C2GeV4Zn (space group P-6m2); PBEsol; mean atomic volume: 11.6 Å³/atom
Ca2GeSnSr4Te8 (space group C2/m); PBEsol; mean atomic volume: 33.2 Å³/atom
AgCaPdSi2 (space group I-4m2); r2SCAN; mean atomic volume: 18.1 Å³/atom
RuIr4 (space group I4/m); PET-OMAD-S (machine-learned potential); mean atomic volume: 13.9 Å³/atom
RbS2Sc (space group R3m); MACE-MPA-0 (machine-learned potential); mean atomic volume: 24.8 Å³/atom; vs observed: RbS2Sc (R-3m): volume = 23.98 Å³/atom (293 K, diffraction)
GaNTi6 (space group R-3); PET-MAD-S 1.6 (machine-learned potential); mean atomic volume: 15.3 Å³/atom
MgScNi (space group P-62m); optPBE-vdW; mean atomic volume: 17.8 Å³/atom
Al3Ca2GaMg10 (space group C2); HSE06; mean atomic volume: 23.8 Å³/atom